Calculated properties

Crystal	Space group	Case	measured	Method	Calculated band gap [eV]
Sb8SeS5	C2/m	on the lattice of Bi8SeS5	-	HSE06+D3(BJ)	0.00
Co3PtAl4	Pmmm	on the lattice of Ru3PtAl4	-	HSE06 hybrid DFT	0.00
Nb2Co2SiGe	P-4m2	-1.2% uniaxial strain along [001]	-	DD-r2SCANH	1.32
AlZr3C	Pm-3m	+0.5% equibiaxial strain in (001)	-	LAK	0.00
MgCoNi3O8	R-3m	-	-	HSE06 hybrid DFT	0.00
Co2Al2Cu3	I4mm	-	-	HSE06 hybrid DFT	0.00
CuAgIr4	Amm2	uniaxially strained by +2.4% along [010]	-	HSE06 hybrid DFT	0.00
In2CoFe4	R-3m	-	-	r2SCAN-L	0.00
Hf4Se7Te	P3m1	-1.5% biaxial strain in the (0001) plane	-	vdW-DF-cx	0.00
Sn2GeS6	R-3	at a pressure of 4 GPa	-	TASK	1.59
Cd3MgS4	P-4m2	-	-	HSE12	2.89
Pb2SeTe	P4/mmm	-	PbSe0.5Te0.5 (alloy, Fm-3m): band gap 0.3 eV (300 K, optical gap)	r2SCAN meta-GGA	0.43
Ta2O5	Cmmm	shear strain of +5.4% between the [001] and [100] directions	unstrained Ta2O5 (phase not stated): band gap 4.2 eV (300 K)	DFT (PBEsol)	2.13
ZnHg3Te4	Amm2	on the lattice of CdHg3Te4	-	r2SCAN meta-GGA	0.00
Rh3Pb2S2	R-3m	-1.6% biaxial strain in the (0001) plane	-	r2SCAN meta-GGA	0.00
PtFe4Ni3	C2	+3% uniaxial strain along [100]	-	DFT (PBEsol)	0.00
Ag3P11	Cm	+1% biaxial strain in the (100) plane	-	DFT-LDA	0.80
MoP	P-6m2	-2% biaxial strain in the (11-20) plane	unstrained MoP (P-6m2): band gap 0 eV (a metal, no gap)	HSE06 hybrid DFT	0.00
In2CuPt2MnTi2	P-4m2	in the Ti2MnPt2CuAl2 lattice	-	HSEsol	0.00
TaW2Se4Te2	P3m1	in the W2VSe4Te2 lattice	-	mBEEF	0.00
NbZr2HfTe8	P2/m	-	-	DFT-LDA	0.00
Ru5ZrSi4	P4/mmm	shear strain of +1.12% between the [001] and [100] directions	-	HSE06 hybrid DFT	0.00
CuBS2	I-42d	shear strain of +2.25% between the [110] and [001] directions	unstrained CuBS2 (I-42d): band gap 3.61 eV (powder, UV-Vis diffuse reflectance)	GLLB-SC	3.08
InHgCsCl6	P312	-	-	evGW@r2SCAN	6.11
Ga6AlAs6Sb	R3m	+3% biaxial strain in the (11-20) plane, other dimensions held	-	DFT (PBEsol)	0.00
W2SrSe6	C2/m	-	-	HSE06 hybrid DFT	0.99
Pd5TiSi	P4/mmm	-	-	DFT-LDA	0.00
NbLi3O4	C2/m	-	-	HSE06 hybrid DFT	3.81
Ca5O4Se	C2/m	-	-	evGW0@r2SCAN	3.66
In2Au6Ge	C2/m	-	-	DFT (PBEsol)	0.00
C6H14S5	C2	at a pressure of 3 GPa	-	HSE12s	4.83
InHgAsSe	R3m	-	-	DFT (PBEsol)	0.00